Measurements on MgZn2O3 (alloy, P63mc) find a band gap of 3.99 eV (film, optical transmission). Within WC, a neutral interstitial lithium atom (Liᵢ) in MgZn₂O₃ in P3m1 (48-atom host supercell) is found to have a calculated max. energy gap near E_F of 1.072 eV and a calculated E_gap (HOMO-LUMO) of 0.000 eV.

Within PET-OMat-S (machine-learned potential), the (0001) surface of MnZn3 in P63/mmc (8.7 Å film) is found to have a γ_surf of 0.9 J/m².

Experiment gives ZnSiO3 (phase not stated) a formation enthalpy of -1260 kJ/mol (298 K). Within DFT-PBEsol, ZnSiO₃ in Cm is found to have a ΔE_f of -2.1 eV per atom.

A (010) slab of AgTlSe in Pnma (11.5 Å thick film) was studied in PET-MAD-S 1.6 (machine-learned potential), where its γ_surf equals 0.3 J/m².

Within DFT-PBE, 1T-NiTe₂ in P3̄m1 is found to have an electronic density of states near the Fermi level (within about 0.2 eV) of 0.571 states/eV per atom and an average v_F of 5.482 10⁵ m/s.

Within RPBE, bismuth substituting for selenium (Bi_Se) in Cd₂SeTe in R3m (1 out of 7) is found to have a calculated max. energy gap near E_F of 0.208 eV and a calculated E_gap (HOMO-LUMO) of 0.000 eV.

Within DFT-r2SCAN, In3Ga5As8 in Cm is found to have an average distance from In to its 4 nearest neighbors of 2.617 angstrom.

Within PBEsol+D3(BJ), lead substituting for antimony (Pb_Sb) in SbI₄ in Imma (1 out of 6) (remark: doubtful: it includes the strain energy of another functional's geometry) is found to have a ΔE_sub of -0.3 eV.

Lead substituting for indium (Pb_In) (next to 1 As and 3 P) in In₃Al₂P₂As₃ in Cm (1 out of 9) was studied in DFT-HSE06 (remark: doubtful), where its M_tot per cell equals 0.500 μB and its highest spin moment of any atom equals 0.056 μB.

When ZnSnO3 (R-3) is measured, the optical gap is 3.7 eV (at an unstated temperature, by optical absorption). ilmenite ZnSnO₃ was studied in DFT-PBE, where its calculated minimum direct band gap equals 1.363 eV.

SnGeS₂Se₂ in Pm was studied in vdW-DF-cx (remark: doubtful: the gap is so narrow that the bands may be inverted), where its hole effective mass (harmonic mean over directions) equals 0.538 mₑ.

Neutral antisite gallium on the indium sublattice (Ga_In) (site 2 of 2) in In₂GaAlP₄ in R3m (32 atoms per supercell, pure elements as reference) was studied in DFT (LDA) (remark: doubtful: it includes the strain energy of another functional's geometry), where its E_f equals -0.2 eV.

A neutral sulfur vacancy (V_S) (next to 2 Mo and 1 Ta) in Ta₂WMoS₈ in Pmm2 (24-atom host supercell) was studied in PBE+D3(BJ) (remark: doubtful), where its electronic density of states near the Fermi level (within about 0.4 eV) equals 0.443 states/eV per atom.

A (010) slab of Y₂Sc₃N₅ in Immm (4.7 Å thick film) was studied in DFT-PBEsol, where its average nearest-neighbour interatomic distance equals 2.156 angstrom, its film thickness (nucleus to nucleus) equals 2.788 angstrom and its minimum distance between any two atoms equals 2.093 angstrom.

The (001) surface of rock-salt TiN in Fm-3m (4.2 Å film) was studied in DFT-PBE, where its average nearest-neighbour interatomic distance equals 2.063 angstrom, its film thickness (nucleus to nucleus) equals 2.201 angstrom and its minimum distance between any two atoms equals 2.063 angstrom.

Within DFT-PBE, Nb₈FeCoSi₂ in P422 is found to have a volume per atom of 16 Å3/atom.

Within DFT-r2SCAN, a sheet of PdTa2S4Se2 (remark: doubtful) is found to have an electron work function of 5.4 eV.

NiCoO₂ in R3̄m was studied in rigid-ion Morse (force field), where its volume per atom equals 13 Å3/atom.

Within DFT-PBEsol, the (100) surface of FeCoB2 in Pmn21 (7.5 Å film) is found to have an electron work function of 5.1 eV.

Mo₂WO₉ in Cmmm was studied in DFT-PBEsol, where its average distance from Mo to its 6 nearest neighbors equals 1.896 angstrom.

Within DFT-PBEsol, FeCoNi in I4mm is found to have a volume per atom of 11 Å3/atom.

The (11-20) surface of Na2MnN2 in P-3m1 (4.5 Å film) was studied in DFT-PBEsol, where its magnetic moment per atom equals 0.2 Bohr magnetons per atom.

Within rev-vdW-DF2, a free-standing 2D crystal of SnGeSe₂ in P2₁/m (thickness 1 layer) is found to have an ionization potential (IP) of 5.0 eV.

Within DFT-PBEsol, zinc substituting for lithium (Zn_Li) in Na₂LiSbO₄ in P6̄m2 (at a (0001) biaxial strain of -1% (ordered structure's axes), site fraction 1/4) is found to have a lattice parameter a of 3.566 angstrom, a unit-cell parameter c of 9.515 angstrom, a doped-site bond distance d_avg, averaged over the 3 nearest neighbours of 1.970 angstrom and a volume change per atom of 2.148 %.